First-principles data

r2SCAN predicts that Ca2Au3Bi [Pmm2] has a cell volume per atom of 24.2 Å3/atom. LDA predicts that Hf2BSe [P63/mmc] has a cell volume per atom of 16.0 Å3/atom. r²SCAN+rVV10 gives CsTaB2O6 [Pmn21] a cell volume per atom of 14.4 Å3/atom. Experiment gives CsTaB2O6 (Pmn21) a volume of 14.41 Å³/atom (diffraction). r²SCAN+rVV10 predicts that MgPtSn [F-43m] has a cell volume per atom of 20.6 Å3/atom. rev-vdW-DF2 predicts that Hg2HfCl6 [P-1] has a cell volume per atom of 26.1 Å3/atom. rev-vdW-DF2 predicts that LaLuSe3 [Cmcm] has a cell volume per atom of 26.4 Å3/atom. r2SCAN gives Li2ZnTi3O8 [R3m] a cell volume per atom of 10.4 Å3/atom. r2SCAN gives Li2Pd [P-3m1] a cell volume per atom of 13.9 Å3/atom. In the lab, Li2Pd (P6/mmm) shows a volume of 14.09 Å³/atom (diffraction).